Calculated properties

At the GGA-PBEsol level, NiCdTi2O6 (R3, #146) (remark: doubtful) shows a m_h* (harmonic average over directions) of 4.133 m_e.
At the SevenNet-l3i5 (machine-learned potential) level, CdSnSi2O6 (C2/c) shows a ΔH_f of -2.11 eV/atom.
At the MACE-MPA-0+D3(BJ) (machine-learned potential) level, Hf2ZrSnS8 (P2/m, #10) (+2.4% biaxial strain in the (001) plane) shows a mean atomic volume of 22.7 Å^3/atom.
According to GGA-PBEsol, LiGdSe2 (R-3m) has a mean atomic volume of 22.7 Å^3/atom.
At the GGA-PBE level, Sr2PbTiO6 (I4/m) (remark: doubtful: it includes the strain energy of another functional's geometry) shows a relative energy vs. the P4/mmm polymorph of -71.70 meV per atom.
At the MACE-MPA-0+D3(BJ) (machine-learned potential) level, Lu2TaNbO8 (P2, #3) shows a Hill-averaged shear modulus G_H of 64.84 GPa, a Young's modulus E in the Hill approximation of 170.4 GPa, a Poisson's ratio (Voigt–Reuss–Hill average) of 0.314, a speed of sound (longitudinal, polycrystalline) of 5.209 km/s, an aggregate shear-wave velocity V_S of 2.710 km/s and a θ_D from elastic constants of 396.8 K.
According to SevenNet-0 (machine-learned potential), Ni3Sn2Bi2 (Cm, #8) (+1% uniaxial strain along [100]) has an E_strained − E_unstrained of 0.322 meV per atom and a uniaxial stress σ (positive in tension) of 0.492 GPa.
According to r2SCAN+rVV10, boron nitride (BN) (Fmm2, #42) (-3% uniaxial strain along [010], other dimensions held) has a m_h* (harmonic average over directions) of 0.921 m_e, an E_strained − E_unstrained of 1.639 meV per atom and a uniaxial stress σ (positive in tension) of -1.475 GPa.
At the PBEsol+SOC level, a two-dimensional (2D) nanosheet of ordered WS1.5Se0.5 (on the lattice of Ti2S3Se) shows a calculated direct gap E_g,dir of 1.042 eV.
Measurements on unstrained CsTiBr3 (P63/mmc) find a volume of 32.27 Å³/atom (diffraction). According to MACE-MPA-0 (machine-learned potential), CsTiBr3 (P63/mmc, #194) (+1% uniaxial strain along [1-100]) has a mean atomic volume of 34.4 Å^3/atom.
When HfN (NaCl type, Fm-3m) is measured, the Debye temperature is 291 K (298 K, diffraction, X-ray Debye-Waller factors). When HfN (cubic, Fm-3m) is measured, the Poisson's ratio is 0.25. At the GGA-PBEsol level, hafnium nitride (HfN) (P63/mmc, #194) shows an elastic tensor component C33 of 584.5 GPa, an elastic tensor component C44 of 136.9 GPa, a Poisson's ratio (Voigt–Reuss–Hill average) of 0.246, a speed of sound (longitudinal, polycrystalline) of 6.071 km/s, an aggregate shear-wave velocity V_S of 3.523 km/s and a θ_D from elastic constants of 518.1 K.
According to GGA-PBE, NiAs-type titanium monosulfide has a mean density of states in a window of roughly ±0.2 eV centred on E_F of 0.626 states/eV per atom.